DFT results

In4HgAs4Se (R3m); r²SCAN; average volume per atom: 28.7 Å³/atom
CuPd3 (Pm-3m); HSE; average volume per atom: 14.2 Å³/atom
CoFeTiSi (F-43m), (001) in-plane biaxial strain of -0.75%; MS-B86bl; average volume per atom: 11.5 Å³/atom
PtLaCa (Cmcm); SevenNet-l3i5 (machine-learned potential); average volume per atom: 31.1 Å³/atom
ZrCdCu2S2Se2 (Fmm2); GGA-PBEsol; average volume per atom: 22.1 Å³/atom
MgBaSi (P4/nmm); LAK; average volume per atom: 28.6 Å³/atom; vs measured: volume = 27.88 Å³/atom (diffraction)
Sc5AgS8 (F-43m); LDA; average volume per atom: 20.8 Å³/atom
GaInAg2Te4 (I-4); HSE; average volume per atom: 32.5 Å³/atom
AlB2Sb3 (P3m1); HSE; average volume per atom: 21.4 Å³/atom
TiPbO3 (Imma); GGA-PBEsol; average volume per atom: 13.1 Å³/atom; vs measured: TiPbO3 (P4mm): volume = 12.67 Å³/atom (158 K, diffraction)
Zn4Hg2SeTe5 (P3m1); r²SCAN; average volume per atom: 29.8 Å³/atom
Pb4SSeTe2 (P3m1); HSE; average volume per atom: 39.0 Å³/atom